Simulation summary

Formula	Space group	Case	Functional	Remark	Result	experiment
gamma-SnF2	P4_12_12, #92	+3% uniaxial strain along [001]	PET-OMat-S (machine-learned potential)	-	energy relative to the unstrained structure 0.951 meV atom⁻¹; uniaxial tensile stress (negative in compression) 0.500 GPa	-
monoclinic Cd3ZnSSe3	Cm, #8	+1% biaxial strain in the (001) plane	PET-OMAD-S (machine-learned potential)	-	energy relative to the unstrained structure 1.079 meV atom⁻¹; half-trace of the in-plane stress tensor (compression negative) 0.681 GPa	-
hexagonal Y2MnCoO6	P-6m2, #187	-1% biaxial strain in the (11-20) plane	GGA-PBEsol	not the ground state; doubtful: the cells may differ in a second way, such as a distortion that only some of them made, so their differences needn't come from the stated change	magnetization M 0.58 μB/atom	-
tetragonal In3PAs2	I-4m2, #119	-	PET-OMAD-S (machine-learned potential)	-	stiffness matrix element C44 35.82 GPa; Poisson's ratio from the Hill-averaged bulk and shear moduli 0.294; calculated Vickers hardness (empirical relation) 4.027 GPa; longitudinal sound speed in the polycrystalline material 4.143 km s⁻¹; transverse elastic wave velocity in the polycrystal 2.237 km s⁻¹; Debye temperature from elastic wave velocities 246.9 K	-
wurtzite CdTe	P6_3mc, #186	-	PET-OMat-S (machine-learned potential)	doubtful: it includes the strain energy of another functional's geometry	formation enthalpy -0.45 eV per atom	CdTe (sphalerite, F-43m): formation enthalpy = -24.3 kcal/mol
orthorhombic CuSc	Cmcm, #63	-	GGA-PBE	doubtful: it includes the strain energy of another functional's geometry	formation enthalpy -0.25 eV per atom	-
tetragonal AgLiCuS2	I-4m2, #119	-	RPBE	doubtful: it includes the strain energy of another functional's geometry	formation enthalpy -0.19 eV per atom	-
rhombohedral GaSc3O6	R3, #146	+1% biaxial strain in the (0001) plane	r²SCAN	-	hole effective mass (harmonic mean over directions) 1.276 m₀; energy relative to the unstrained structure 2.543 meV atom⁻¹; half-trace of the in-plane stress tensor (compression negative) 3.849 GPa	-
HfSiC2	P3m1	-	r²SCAN	-	effective mass of electrons 0.77 m₀	-
InGa4Al3N8	Cm	+3% uniaxial strain along [001]	r²SCAN	-	effective mass of electrons 0.20 m₀	-
cubic Cr2AgTe4	Fd-3m, #227	-0.5% biaxial strain in the (001) plane	GGA-PBEsol	-	V/N 25.5 Å3/atom	unstrained Cr2AgTe4 (Fd-3m): volume = 26.25 Å³/atom (diffraction)
rock-salt InSe	Fm-3m	-	revTPSS	doubtful: it includes the strain energy of another functional's geometry	structural energy difference relative to the I4/mcm form 23.93 meV atom⁻¹	-
T′-La2CuO4	I4/mmm	+3.6% uniaxial strain along [110], other dimensions held	GGA-PBEsol	-	nearest-neighbor distance averaged over all atoms 2.224 Å; shortest bond length from La to its first coordination sphere 2.379 Å; longest La–X distance (X = first-shell neighbor) 2.379 Å	-
hexagonal HfSiO4	P-6m2, #187	-1.5% biaxial strain in the (0001) plane	r2SCAN+rVV10	-	hole effective mass (harmonic mean over directions) 1.931 m₀; energy relative to the unstrained structure 4.908 meV atom⁻¹; half-trace of the in-plane stress tensor (compression negative) -2.127 GPa	-
Hg2TeS	P4/mmm	-	CHGNet 0.3.0 (machine-learned potential)	doubtful: it relaxed to a cell whose proportions differ from the given one's by over 8%	V/N 27.1 Å3/atom	-
YBaCuRuO5	P4mm	-	MACE-MPA-0 (machine-learned potential)	without LO-TO splitting	highest optical phonon frequency at Γ 536 cm^-1	-